DFT results

| compound | space group | system | functional | remark | result | expt. |
|---|---|---|---|---|---|---|
| TmScPt | I4/mmm | - | DFT-r2SCAN | - | volume 22.1 Å³ per atom | - |
| TaNi6Sn | P4/mmm | - | DFT-r2SCAN | - | total magnetic moment per atom 0.00 μB/atom | - |
| C14 Laves phase Mg2Cu3Si | - | (10-10)-oriented surface | DFT-r2SCAN | - | γ_surf 1.33 J m⁻² | - |
| H/Si4/NC under 1% tensile strain at a hole sheet density of 2.45×10¹³ cm⁻² | - | - | Quantum ESPRESSO (PBE, charged gate) | - | bandgap Stark shift -64 meV | - |
| Mn2FeTaO6 | R3 | - | r2SCAN+U | - | largest site-resolved magnetic moment 4.18 Bohr magnetons; volume magnetization μ0M 0.00 T; energy gain of the FM state over the most stable alternative spin configuration -64 meV per magnetic atom | - |
| WSe2 with 40% WS2, doped with 10^19.5 cm⁻³ Nb, grown at 700 °C with anion share 0.8 | - | - | HSE06 defect energies with mass action | an upper limit | base-10 logarithm of the compensating charge per cubic centimeter 12 | - |
| NiZnSb | F-43m | - | DFT-r2SCAN | - | ΔHf -0.24 eV/atom | - |
| CuBeGaCl6 | Cc | - | DFT-r2SCAN | - | hole self-trapping energy 0.46 eV; hole polaron level above the VBM 0.95 eV | - |
| 0.95 µm AlInSb2 film with a doping density of 1 × 10^15 cm^-3 | - | - | DFT-PBEsol | - | formation energy with respect to the binary compounds 6.7 meV/atom | - |
| CsTaNbS4 | Pm | - | DFT-r2SCAN | - | volume 24.8 Å³ per atom | - |
| BaLuInO4 | Pnma | - | DFT-HSE06 | - | calculated direct band gap 4.53 eV | - |
| K3SrAlO4 | C2 | - | DFT-PBE | - | calculated direct band gap 2.08 eV | - |
| ThRu | Cmcm | - | DFT-PBE | - | ρ_calc 12.28 g/cm3; decomposition energy (negative if stable) -101 meV/atom; crystal binding energy relative to isolated atoms 7.03 eV/atom; total density of states (TDOS) at EF 0.63 per eV per atom | - |
| LiMgF3 | R-3 | - | DFT-r2SCAN | - | calculated direct band gap 8.63 eV | - |
| BaMg2P2 | P-3m1 | (10-11)-oriented surface | r2SCAN+rVV10 | - | γ_surf 0.63 J m⁻² | - |
| NaNi2P2 | I4/mmm | (001)-oriented surface, spin-unpolarized | DFT-PBE | - | E_vac − EF 2.51 eV | - |
| Be3N2 | P63/mmc | - | DFT-HSE06 | - | calculated band gap 4.65 eV | Be3N2 (Ia-3): band gap = 3.8 eV (film, ellipsometry) |
| Ba3NiPd | R3m | - | r2SCAN+rVV10 | - | total magnetic moment per atom 0.12 μB/atom | - |
| Tl3AlTeI4 | P1 | - | r2SCAN+rVV10 | - | total magnetic moment per atom 0.00 μB/atom | - |
| BaCe4Rh5 | Cmcm | - | DFT-PBE | - | volume 24.0 Å³ per atom | - |
| A15 Mo3Be | - | (111)-oriented surface | DFT-r2SCAN | - | γ_surf 2.94 J m⁻² | - |
| RhZnSb | Pnma | - | DFT-PBEsol | - | ΔHf -0.21 eV/atom | - |
| LaIrIn | P-62m | - | DFT-r2SCAN | - | ρ_calc 10.61 g/cm3; decomposition energy (negative if stable) -16 meV/atom; crystal binding energy relative to isolated atoms 5.26 eV/atom; total density of states (TDOS) at EF 0.85 per eV per atom | - |
| STF-type SiO2 at 330 K and 1.5 bar | - | SF6 alone | Our DFT code (PBE-D4) | - | isosteric heat of adsorption 45.9 kJ mol⁻¹; diffusion barrier 3.46 RT | - |